According to PBEsol, Sr3Bi2 (R-3c, rhombohedral) has a bulk modulus of 24 GPa.
According to HSE06+D3, ScSiS3 (P-31m) has a bulk modulus of 27 GPa.
According to rVV10, C6H14Fe2N4O4Te2 (P-1, triclinic) has a bulk modulus of 12 GPa.
According to PET-OMat-S (machine-learned potential), Zn4TeSSe2 (P1) has a bulk modulus of 53 GPa.
At the PBEsol level, ordered AlP0.2As0.4Sb0.4 (I-4m2, tetragonal) (lattice fixed to that of Ga5PAs2Sb2) shows a bulk modulus of 71 GPa.
At the PET-OMAD-S (machine-learned potential) level, PdCu4 (Immm) shows a bulk modulus of 161 GPa.
According to MACE-MPA-0 (machine-learned potential), Sc2AlSb (Cmcm, orthorhombic) (lattice fixed to that of Sc2SnSb) has a bulk modulus of 52 GPa.
According to PET-MAD-S 1.6 (machine-learned potential), CsMgBiBr6 (P-31c, trigonal) has a bulk modulus of 16 GPa.
According to PBEsol, Mg3Zn3Se2Te4 (P3m1, trigonal) has a bulk modulus of 46 GPa.
At the SevenNet-l3i5 (machine-learned potential) level, Ti2Co3Ag2 (R3m, rhombohedral) shows a bulk modulus of 111 GPa.
At the SevenNet-l3i5 (machine-learned potential) level, AuScTe2 (I-42d, tetragonal) shows a bulk modulus of 50 GPa.
According to MACE-MPA-0 (machine-learned potential), ordered Cd0.5Hg0.5Se (P4/mmm, tetragonal) (lattice fixed to that of CdHgS2) has a bulk modulus of 108 GPa.
According to PBEsol+D3, ZnCdSi2As4 (I-4) has a bulk modulus of 80 GPa.
At the MACE-MPA-0 (machine-learned potential) level, CoAu2Cu3Sn6 (P3m1) shows a bulk modulus of 79 GPa.
At the EAM (force field) level, Ta3Mo4 (I4/mmm, tetragonal) shows a bulk modulus of 225 GPa.
According to MACE-MPA-0 (machine-learned potential), ordered Sc3Hf0.5Zr0.5O (Cm, monoclinic) has a bulk modulus of 92 GPa.
At the Stillinger-Weber (force field) level, Zn4S2SeTe (Aem2) shows a bulk modulus of 86 GPa.
At the SevenNet-l3i5 (machine-learned potential) level, Cd4SSeTe2 (P-4m2) shows a bulk modulus of 40 GPa.
According to SevenNet-0 (machine-learned potential), Ba2PbS3 (P-3m1) (on the lattice of Ba2CaS3) has a bulk modulus of 53 GPa.
At the EAM (force field) level, Mo3Pd5 (Pmm2, orthorhombic) shows a bulk modulus of 136 GPa.
According to PBEsol, ScWO4 (Cmmm, orthorhombic) has a bulk modulus of 214 GPa.
At the PET-OMAD-S (machine-learned potential) level, CaAg2SnTe4 (I-42m) shows a bulk modulus of 33 GPa.
According to SevenNet-0 (machine-learned potential), BaSrCdLaTe4 (Imma, orthorhombic) (Imma configuration, 100% heteroatomic pairs) has a bulk modulus of 34 GPa.
At the SevenNet-0 (machine-learned potential) level, ordered MgMnS1.5Se0.5 (C2/m, monoclinic) shows a bulk modulus of 66 GPa.
According to r²SCAN, AlB2-type CrB2 (P6/mmm) has a bulk modulus of 249 GPa. Measurements on CrB2 (P6/mmm) find a bulk modulus of 240.2 GPa (single crystal, 300 K, rectangular parallelepiped resonance).
According to r²SCAN, YNiO2 (P4/mmm, tetragonal) (lattice fixed to that of LaNiO2) (remark: doubtful) has a bulk modulus of 100 GPa.
According to r2SCAN+D3(BJ), AlPSnS (P3m1) has a bulk modulus of 34 GPa.
At the PET-OMat-S (machine-learned potential) level, CuAgAl2S3Te (Pm, monoclinic) shows a bulk modulus of 49 GPa.
According to SevenNet-l3i5 (machine-learned potential), Cr4VSe8 (P-3m1) has a bulk modulus of 45 GPa.
At the r²SCAN level, Cr4AgHgSe8 (F-43m, cubic) shows a bulk modulus of 72 GPa.
According to MACE-MPA-0 (machine-learned potential), Ta2Nb3Au (Cmmm, orthorhombic) has a bulk modulus of 179 GPa.
At the r²SCAN level, Cu4RuAl5 (P4/mmm) shows a bulk modulus of 149 GPa.